At the DFT (PBEsol) level, Ag3CoNi4 (Cmmm, orthorhombic) shows a cell volume per atom of 12.7 Å^3/atom.
According to DFT (PBEsol), MgZnSSe (R3m) (-2% biaxial strain in the (10-10) plane) has a cell volume per atom of 22.0 Å^3/atom.
When unstrained Br3RbV (P63/mmc) is measured, the volume is 29.85 Å³/atom (diffraction). At the r2SCAN meta-GGA level, Br3RbV (P63/mmc, hexagonal) (+0.75% uniaxial strain parallel to [1-100]) shows a cell volume per atom of 31.2 Å^3/atom.
According to SevenNet-l3i5 (machine-learned potential), GaBr2I (P63/mmc) has a cell volume per atom of 40.3 Å^3/atom.
At the r2SCAN meta-GGA level, Ba3O9Sc4 (R-3, rhombohedral) ((0001)-plane biaxial strain: -1%) shows a cell volume per atom of 14.3 Å^3/atom.
At the rVV10 level, H7N3O3Sn (P21/c, monoclinic) shows a cell volume per atom of 10.8 Å^3/atom.
According to PET-MAD-S 1.6 (machine-learned potential), GeK2PbSnTe4 (Cm, monoclinic) has a cell volume per atom of 35.0 Å^3/atom.
According to rMS-RPBEl, Ir2P2Y (P4/nmm, tetragonal) has a cell volume per atom of 16.0 Å^3/atom.